Q: What does PET-OMat-S (machine-learned potential) give for Pd$_{2}$Ag$_{2}$Al (I4/mmm, #139) (+3% shear deformation between [100] and [001]) (remark: without LO-TO splitting)?
A: The ω$_{max}$(Γ) is 309 cm-1.

Q: What does DFT-HSE06 give for EuGe2-type barium disilicide (under uniaxial strain of +2.4% in the [0001] direction) (remark: without LO-TO splitting)?
A: The ω$_{max}$(Γ) is 413 cm-1.
When BaSi2 (orthorhombic, Pnma) is measured, the highest zone-centre phonon is 486 cm⁻¹ (film, Raman microscopy).

Task: estimate the DFT-PBEsol result for hexagonal perovskite Ba$_{5}$Ta$_{4}$O$_{15}$ (under biaxial strain of +2% in the (0001) plane) (remark: without LO-TO splitting).
Answer: ω$_{max}$(Γ) 833 cm-1

Task: estimate the DFT-HSE06 result for Cd$_{2}$HgBe$_{2}$Se$_{5}$ (R3m, #160) (remark: without LO-TO splitting).
Answer: ω$_{max}$(Γ) 550 cm-1

Q: What does r2SCAN+D3(BJ) give for BeZn$_{3}$Se$_{4}$ (P$\bar{4}$m2, #115) (remark: without LO-TO splitting)?
A: The ω$_{max}$(Γ) is 515 cm-1.

Task: estimate the PET-OMAD-S (machine-learned potential) result for W$_{3}$Ta (P4/mmm, #123) (remark: without LO-TO splitting).
Answer: ω$_{max}$(Γ) 212 cm-1

Task: estimate the DFT-PBEsol result for PbLaAgSeTe$_{2}$ (Cmcm, #63) (remark: without LO-TO splitting).
Answer: ω$_{max}$(Γ) 152 cm-1

Q: What does r2SCAN+D3(BJ)-ATM give for MgZn3Te4 (Pm) (remark: without LO-TO splitting)?
A: The ω$_{max}$(Γ) is 276 cm-1.

Q: What does DFT-r2SCAN give for BaPbIn$_{2}$N$_{2}$ (Imma, #74) (remark: without LO-TO splitting)?
A: The ω$_{max}$(Γ) is 575 cm-1.

Q: What does DFT-r2SCAN give for In$_{3}$Al$_{2}$P$_{2}$Sb$_{3}$ (R3m, #160) (uniaxially strained by +3% along [1$\bar{1}$00], zero transverse strain) (remark: without LO-TO splitting)?
A: The ω$_{max}$(Γ) is 410 cm-1.

Task: estimate the Stillinger-Weber (force field) result for HgZn$_{7}$S$_{6}$Te$_{2}$ (P3m1, #156) (remark: without LO-TO splitting).
Answer: ω$_{max}$(Γ) 446 cm-1

Task: estimate the DFT-PBEsol result for CdSnSiO$_{5}$ (C2/c, #15) (under uniaxial strain of -0.8% in the [001] direction) (remark: without LO-TO splitting).
Answer: ω$_{max}$(Γ) 929 cm-1